Computed values

LDA run on ClMg₂P (P6̄m2, no. 187), (112̄0) slab, 4.5 Å film finished: electron affinity = 3.81 eV
MACE-MPA-0+D3(BJ) (machine-learned potential) run on magnesium zinc tin oxide (MgZnSn₆O₈), sheet finished: formation energy per atom = -1.43 eV per atom
r2SCAN+rVV10 run on lead silicide (Pb₃Si₅) (R3m, no. 160), (112̄0) slab, 10.7 Å film finished: theoretical band-gap energy = 0.00 eV
WC run on Mg₂S₃SeZn₂ (P3m1, no. 156), (112̄0) slab, 5.9 Å film finished: electron affinity = 2.99 eV
PBE run on Ti-Mo compound TiMo₅ (P2/m, no. 10), (100) slab, 11.0 Å film finished: average nearest-neighbour interatomic distance = 2.613 angstrom, film thickness (nucleus to nucleus) = 9.617 angstrom, minimum nearest-neighbour distance = 2.470 angstrom
LDA (VWN) run on Mn-Zn compound MnZn (Pm3̄m, no. 221), (110) slab, 10.4 Å film finished: average DOS within approximately ±0.2 eV of the Fermi level = 0.850 states/eV per atom, spin polarization around the Fermi energy = -58.90 %, maximum spin magnetic moment on a single atom = 3.220 Bohr magnetons
PBEsol run on rock salt BaTe, (110) slab, 14.8 Å film finished: theoretical direct band gap = 1.359 eV
r2SCAN run on Li-Cd-Pd compound Li₂CdPd (Fm3̄m, no. 225), Ga replacing Pd (GaPd), 1 in 8 finished: energy of substitution = 0.43 eV
PBE run on GeSSnTe (R3m, no. 160) finished: theoretical direct band gap = 0.217 eV
PBE0@PBE run on InSe (R3m), sheet, 2 layers finished: electron affinity = 4.04 eV; vs expt.: InSe (layered, R3m): electron affinity 4.45 eV (few layers)
revPBE run on rock salt CZr (Fm3̄m, no. 225), Hf replacing Zr (HfZr), 1 in 16 (remark: doubtful: it includes the strain energy of another functional's geometry) finished: energy of substitution = -0.15 eV
optB88-vdW run on 2H-S₂Ta, Se replacing S (SeS), 1 in 16 (remark: doubtful: it includes the strain energy of another functional's geometry) finished: energy of substitution = 0.69 eV
LDA run on Ge₂O₈SiSn (P1, no. 1) finished: electron band mass = 0.82 m_0
GW (G₀W₀@PBE) run on BiISe (Pnma, no. 62) finished: theoretical band-gap energy = 2.33 eV; vs expt.: band gap 1.31 eV (single crystal, optical measurement)
revPBE run on lead selenide (PbSe), (001) film, about 9 Å thick, with Mg for the outermost Pb finished: valence band maximum below the vacuum level = 4.95 eV
HSE06@PBE run on Cd₃SSeTe (Imm2, no. 44), (010) slab, 6.6 Å film finished: electron affinity = 3.95 eV